First-principles data

* hexagonal CsTiI$_3$ (P6$_3$/mmc, no. 194), -1% biaxial strain in the (10-10) plane: DFT-PBEsol V/N 36.2 Å³ per atom
* rock-salt aluminium nitride, -1% uniaxial strain along [110]: hybrid DFT (HSE06) V/N 8.1 Å³ per atom; vs experiment: unstrained AlN (P63mc): volume = 10.43 Å³/atom (diffraction)
* orthorhombic hafnium germanate (Cmmm, no. 65): DFT-PBEsol V/N 10.9 Å³ per atom; vs experiment: HfGeO4 (I41/a): volume = 10.34 Å³/atom (diffraction)
* rhombohedral Si$_2$Ge$_3$ (R3m, no. 160): PET-OMat-S (machine-learned potential) V/N 22.3 Å³ per atom
* orthorhombic TlInF$_2$ (Amm2, no. 38): DFT (r2SCAN) V/N 21.6 Å³ per atom
* SeOCl2 (P21/m), at 0.5 GPa: rev-vdW-DF2 V/N 22.9 Å³ per atom
* tetragonal SrMoPO$_2$ (P4/mmm, no. 123): DFT-PBEsol V/N 15.4 Å³ per atom
* NaCdPbSb (F-43m): LAK V/N 30.8 Å³ per atom
* orthorhombic Ru$_2$Ni (Pnma, no. 62): DFT-PBEsol V/N 12.5 Å³ per atom
* AgI3 (R-3m): DFT-PBEsol V/N 37.6 Å³ per atom
* B-type scandium sesquioxide, at 3 GPa: DFT-PBEsol V/N 10.7 Å³ per atom; vs experiment: Sc2O3 (Ia-3) at ambient pressure: volume = 11.89 Å³/atom (296 K, diffraction)
* tetragonal RuTi$_4$Al$_5$ (P4/mmm, no. 123): hybrid DFT (HSE06) V/N 15.6 Å³ per atom